How well do first-principles methods describe Sr2ScO3Cl (P4/nmm)?

### Lattice constant c
| source | value | notes |
|---|---|---|
| DFT (r2SCAN) | 14.12 Å | calculated |
| hybrid DFT (HSE06) | 14.18 Å | calculated |
| lab | 14.111 Å | single crystal, X-ray diffraction |

### Lattice constant a
| source | value | notes |
|---|---|---|
| hybrid DFT (HSE06) | 4.086 Å | calculated |
| DFT (r2SCAN) | 4.08 Å | calculated |
| lab | 4.081 Å | single crystal, X-ray diffraction |